At the GLLB-SC level, wurtzite zinc sulphide [P63mc] (uniaxial strain ∥ [1-100]: -1.5%) shows a hole effective mass m_h* harmonically averaged over directions of 0.559 mₑ. In the lab, unstrained ZnS (P63mc) shows a hole mass of 0.49 m_e (in the basal plane, top).
According to r2SCAN, rutile TiO2 [P42/mnm] (-1.5% biaxial strain in the (001) plane) has a hole effective mass m_h* harmonically averaged over directions of 1.973 mₑ, an E_strained − E_unstrained of 5.803 meV atom⁻¹ and a half-trace of the in-plane stress tensor (compression negative) of -6.082 GPa. Experiment gives unstrained TiO2 (anatase, I41/amd) a hole mass of 0.8 m_e (298 K).
At the PBE level, YbZnS2 [R-3m] (remark: 4f levels left out) shows a hole effective mass m_h* harmonically averaged over directions of 0.511 mₑ.
At the PBEsol level, a sheet of InTe (+0.5% biaxial strain in its plane) shows a hole effective mass m_h* harmonically averaged over directions of 3.765 mₑ, an E_strained − E_unstrained of 0.114 meV atom⁻¹ and a mean normal membrane stress (tension positive) of 0.288 N/m.
At the WC level, AlGaO3 [R3c] shows a hole effective mass m_h* harmonically averaged over directions of 1.484 mₑ.
At the PBEsol level, GaScO3 [R3c] (using the GaAlO3 cell parameters) (remark: doubtful) shows a hole effective mass m_h* harmonically averaged over directions of 1.964 mₑ.
According to RPBE+D3, SnSiO4 [P21] (at p = 6 GPa) has a hole effective mass m_h* harmonically averaged over directions of 2.155 mₑ.
According to PBEsol, a nanosheet of SrSbSe2Cl (remark: doubtful: the gap is so narrow that the bands may be inverted) has a hole effective mass m_h* harmonically averaged over directions of 0.603 mₑ.
According to PBEsol, MgZnO2 [C2/m] (uniaxial strain ∥ [100]: -2.4%) (remark: doubtful) has a hole effective mass m_h* harmonically averaged over directions of 0.929 mₑ.
At the PBE+D3(BJ) level, zinc metastannate (ZnSnO3) [R32] shows a hole effective mass m_h* harmonically averaged over directions of 1.721 mₑ.
At the PBE+D3(BJ) level, W4S7Se [Pm] (uniaxial strain ∥ [010]: -0.5%) shows a hole effective mass m_h* harmonically averaged over directions of 0.666 mₑ, an E_strained − E_unstrained of 0.374 meV atom⁻¹ and a uniaxial stress (+ tensile, − compressive) of -1.202 GPa.
At the r2SCAN level, Mo2Se3Te [P3m1] (+1% isotropic strain within the (0001) plane) shows a hole effective mass m_h* harmonically averaged over directions of 0.965 mₑ.
At the LAK level, CuBiF4 [R-3m] (remark: doubtful) shows a hole effective mass m_h* harmonically averaged over directions of 6.952 mₑ.
According to r2SCAN, potassium hexabromotellurate (K2TeBr6) [P4/mnc] (remark: doubtful) has a hole effective mass m_h* harmonically averaged over directions of 2.453 mₑ.
According to RPBE, Cd3Mg3S5Se [Pmm2] (remark: doubtful) has a hole effective mass m_h* harmonically averaged over directions of 1.019 mₑ.
At the TPSS level, antimony(III) telluride (Sb2Te3) [Pnma] (remark: doubtful) shows a hole effective mass m_h* harmonically averaged over directions of 1.576 mₑ. Experiment gives Sb2Te3 (R-3m) a hole mass of 0.34 m_e (lower valence band, pocket principal axis m2).
According to PBEsol, HfSiC2 [P63mc] has a hole effective mass m_h* harmonically averaged over directions of 1.197 mₑ.
According to PBE, SbP4TaO10 [Pc] (-1% biaxial strain in the (010) plane) (remark: doubtful) has a hole effective mass m_h* harmonically averaged over directions of 1.688 mₑ.
According to PW91, ScBiO2Te [I4mm] has a hole effective mass m_h* harmonically averaged over directions of 0.308 mₑ.
At the PBE level, goethite (HFeO2) (+2% isotropic strain within the (010) plane) (remark: doubtful) shows a hole effective mass m_h* harmonically averaged over directions of 1.545 mₑ.
At the PBEsol level, YScGaN3 [I4mm] (using the YScAlN3 cell parameters) shows a hole effective mass m_h* harmonically averaged over directions of 0.373 mₑ.
At the r2SCAN level, In3AlP2As2 [Cm] shows a hole effective mass m_h* harmonically averaged over directions of 0.169 mₑ.
At the GLLB-SC level, Ge3SiO8 [C2] (-1% isotropic strain within the (001) plane) shows a hole effective mass m_h* harmonically averaged over directions of 2.827 mₑ.
At the PBEsol+D3 level, Mg2SeTe [Pmn21] (remark: doubtful) shows a hole effective mass m_h* harmonically averaged over directions of 0.519 mₑ.